Computed values

## NbBGe2 (R3m)
DFT-PBEsol results
density: 6.870 g/cm³
mean distance to the nearest neighbour: 2.372 Å
lattice constant a: 3.192 Å
lattice constant c: 20.46 Å
mean distance from the Nb site to its 3 nearest neighbours: 2.278 Å

## thallium zinc hafnium sulfide Tl2ZnHfS4 (C2/m)
DFT-PBE results
electron effective mass: 0.68 m_e

## MoCoNiSi3 (R3m), +1.6% biaxial strain in the (0001) plane
DFT-PBEsol results
density of states within about 0.2 eV of the Fermi level: 0.760 states/eV per atom
energy relative to the unstrained cell: 6.564 meV/atom
mean in-plane stress, positive in tension: 4.566 GPa

## Ni3GeSi2 (Pm), -2% [001] uniaxial strain
DFT-r2SCAN results
lattice constant a: 5.644 Å
lattice constant b: 3.238 Å
lattice constant c: 7.829 Å
density: 7.088 g/cm³
mean distance to the nearest neighbour: 2.329 Å
shortest distance from Ni to its first shell of neighbours: 2.291 Å

## ordered Hf0.75Zr0.25S2 (Pmm2)
DFT-PBEsol results
electron effective mass: 0.46 m_e

## CuLu3S3Te2 (P-62m)
PET-OMAD-S (machine-learned potential) results
lowest optical phonon at the zone centre (negative if imaginary): 21.31 cm⁻¹

## tungsten niobium oxide WNbO4 (Pmmm)
DFT-PBEsol results
remark: doubtful: the average over energy may be far from the value at the Fermi level itself, and can even change the other way
density of states within about 0.4 eV of the Fermi level: 0.451 states/eV per atom

## wurtzite InP (P63mc)
DFT-PBE results
elastic constant C33: 118.7 GPa
elastic constant C44: 25.86 GPa
Poisson's ratio (Hill average): 0.279
Vickers hardness (empirical estimate): 4.655 GPa
longitudinal speed of sound in a polycrystal: 4.688 km/s
transverse speed of sound in a polycrystal: 2.596 km/s
experiment: InP (F-43m): Poisson's ratio 0.292 (isotropic average of measured elastic constants), microindentation hardness 540 kgf/mm², longitudinal speed of sound 5.13 km/s; InP (zincblende, F-43m): transverse speed of sound 3.103 km/s (300 K, one of two shear modes)

## Al3Fe3S4O4 (R3m)
DFT-PBE results
magnetic moment: 0.74 μB/atom

## magnesium zinc oxide MgZn2O3 (Cm), +1.6% [100] uniaxial strain
rigid-ion Morse (force field) results
energy relative to the unstrained cell: 0.885 meV/atom
uniaxial stress, positive in tension: 1.521 GPa

## ordered Ti0.5Zr0.5O2 (P-4m2)
DFT-PBE results
formation energy: -3.10 eV/atom
experiment: ZrTiO4 (alloy, Pbcn): formation enthalpy -2024 kJ/mol (298 K, oxide-melt solution calorimetry)

## LiHgSnSb2 (P-4m2)
WC results
density of states within about 0.2 eV of the Fermi level: 0.273 states/eV per atom
elastic constant C11: 40.35 GPa
elastic constant C12: 64.72 GPa
elastic constant C13: 29.35 GPa
elastic constant C33: 37.50 GPa
elastic constant C44: 14.22 GPa

## palladium hafnium oxide PdHfO3 (R-3)
AM05 results
remark: doubtful: it includes the strain energy of another functional's geometry
formation energy: -1.83 eV/atom

## magnesium zinc hafnium oxide MgZnHf2O6 (R3), constrained to the MgZnGe2O6 lattice
SevenNet-l3i5 (machine-learned potential) results
shear modulus (Hill average): 51.09 GPa
Young's modulus (Hill average): 143.8 GPa
elastic constant C11: 353.1 GPa
elastic constant C12: 273.9 GPa
elastic constant C13: 203.7 GPa
elastic constant C33: 305.7 GPa

## MoCrAl intermetallic (I4mm)
PET-OMat-S (machine-learned potential) results
volume: 14.1 Å³/atom

## hexagonal AlYO3, under 4 GPa
DFT-HSE06 results
calculated smallest direct gap: 5.852 eV